crystal & symmetry & system & theory & remark & result & lab value \\
\hline
TiTaAl6 & Cmmm & - & WC & - & mean density of states in a window of roughly ±0.2 eV centred on EF 0.295 states/eV per atom & - \\
MoAs & I41md & - & r²SCAN & - & mean density of states in a window of roughly ±0.2 eV centred on EF 0.663 states/eV per atom; mean Fermi velocity ⟨vF⟩ 3.558 10⁵ m/s & - \\
Mn3Al & Fm-3m & - & GGA-PBEsol & not the ground state & mean density of states in a window of roughly ±0.2 eV centred on EF 1.453 states/eV per atom; mean Fermi velocity ⟨vF⟩ 1.610 10⁵ m/s; spin polarization near the Fermi level 28.62 %; largest local magnetic moment (spin contribution) 0.891 μB & - \\
VCoGe & P63/mmc & - & r²SCAN & - & mean density of states in a window of roughly ±0.2 eV centred on EF 0.992 states/eV per atom & - \\
ordered Hf0.5Ti0.5N & P4/mmm & - & r²SCAN & - & mean density of states in a window of roughly ±0.2 eV centred on EF 0.400 states/eV per atom; mean Fermi velocity ⟨vF⟩ 7.541 10⁵ m/s; Hill shear modulus 180.6 GPa; Hill-averaged Young's modulus 446.5 GPa; elastic modulus C11 517.5 GPa; elastic modulus C12 199.9 GPa & - \\
Co5AuSn2 & Amm2 & - & GGA-PBEsol & - & mean density of states in a window of roughly ±0.2 eV centred on EF 1.345 states/eV per atom; spin polarization near the Fermi level -58.74 %; largest local magnetic moment (spin contribution) 1.376 μB & - \\
BaReBi2 & I-4m2 & - & r²SCAN & - & mean density of states in a window of roughly ±0.2 eV centred on EF 0.741 states/eV per atom & - \\
Ni2GaBi & Pmn2_1 & uniaxial strain ∥ [001]: -1.5% & GGA-PBE & - & mean density of states in a window of roughly ±0.2 eV centred on EF 0.607 states/eV per atom; elastic strain energy 0.923 meV per atom; axial stress under uniaxial loading (tensile positive) -1.355 GPa & - \\
MoNbCo4 & F-43m & - & LAK & - & mean density of states in a window of roughly ±0.2 eV centred on EF 1.619 states/eV per atom & - \\
CoAu2Cu & C2/m & under 12 GPa & GGA-PBE & - & mean density of states in a window of roughly ±0.2 eV centred on EF 0.917 states/eV per atom; spin polarization near the Fermi level -69.73 %; largest local magnetic moment (spin contribution) 1.627 μB & - \\
MoReS4 & - & nanosheet, under an in-plane biaxial strain of +1.6% & GGA-PBE & - & mean density of states in a window of roughly ±0.2 eV centred on EF 0.588 states/eV per atom; elastic strain energy 3.565 meV per atom; mean in-plane stress (σxx + σyy)/2 (negative in compression) 1.069 N/m & - \\
CeCrAsS & P4/nmm & - & GGA-PBE & doubtful & mean density of states in a window of roughly ±0.2 eV centred on EF 0.682 states/eV per atom & - \\
TaNbCN & P3m1 & uniaxial strain ∥ [0001]: -2.4% & r²SCAN & - & mean density of states in a window of roughly ±0.2 eV centred on EF 0.471 states/eV per atom; mean Fermi velocity ⟨vF⟩ 3.996 10⁵ m/s; elastic strain energy 16.67 meV per atom; axial stress under uniaxial loading (tensile positive) -20.06 GPa & - \\
WMoN2 & Pmc21 & -1.5% biaxial strain in the (100) plane & GGA-PBE & - & mean density of states in a window of roughly ±0.2 eV centred on EF 0.360 states/eV per atom & - \\
PtSn4 & Ccce & +1% equibiaxial strain in (001) & revPBE & - & mean density of states in a window of roughly ±0.2 eV centred on EF 0.394 states/eV per atom; elastic strain energy 1.436 meV per atom; half-trace of the in-plane stress tensor (compression negative) 0.955 GPa & - \\
rock-salt InP & - & - & GGA-PBE & - & mean density of states in a window of roughly ±0.2 eV centred on EF 0.549 states/eV per atom; mean Fermi velocity ⟨vF⟩ 7.161 10⁵ m/s; Hill shear modulus 35.60 GPa; Hill-averaged Young's modulus 91.97 GPa; relative energy vs. the sphalerite-type polymorph 240.2 meV per atom; VRH Poisson's ratio 0.292 & InP (F-43m): shear modulus = 34.3 GPa (isotropic average of measured elastic constants), Young's modulus = 89 GPa, Poisson's ratio = 0.292 (isotropic average of measured elastic constants) \\
AuGaO2 & P4/mmm & - & r2SCAN+D3(BJ) & doubtful: the average over energy may be far from the value at the Fermi level itself, and can even change the other way & mean density of states in a window of roughly ±0.2 eV centred on EF 0.477 states/eV per atom & - \\
LiBTe2 & P3m1 & - & WC & - & mean density of states in a window of roughly ±0.2 eV centred on EF 0.336 states/eV per atom; mean Fermi velocity ⟨vF⟩ 4.012 10⁵ m/s & - \\
TiTaAl4 & Amm2 & - & GGA-PBEsol & - & mean density of states in a window of roughly ±0.2 eV centred on EF 0.421 states/eV per atom & - \\
simple cubic Ge & Pm-3m & - & GGA-PBEsol & - & mean density of states in a window of roughly ±0.2 eV centred on EF 0.459 states/eV per atom & - \\
SnP3 & R-3m & - & r²SCAN & - & mean density of states in a window of roughly ±0.2 eV centred on EF 0.215 states/eV per atom & - \\
ordered InP0.5Sb0.5 & R3m & under 6 GPa & GGA-PBE & doubtful & mean density of states in a window of roughly ±0.2 eV centred on EF 0.041 states/eV per atom & - \\
ordered Zr0.25Ti0.75Si0.75Ge0.25 & Pm & under biaxial strain of +1.5% in the (010) plane, other dimensions fixed & PW91 & - & mean density of states in a window of roughly ±0.2 eV centred on EF 0.324 states/eV per atom & - \\
NbSe2 & - & sheet & LDA & - & mean density of states in a window of roughly ±0.2 eV centred on EF 0.683 states/eV per atom & - \\